DFT results

Ag2BaS4Si (I-42m, No. 121) | DFT-HSE06 | theoretical minimum direct band gap 2.58 eV; vs lab value: smallest direct gap 2.7 eV (powder, diffuse reflectance)
BaGeNaO6Ta (F-43m, No. 216) | DFT-HSE06 | theoretical minimum direct band gap 5.25 eV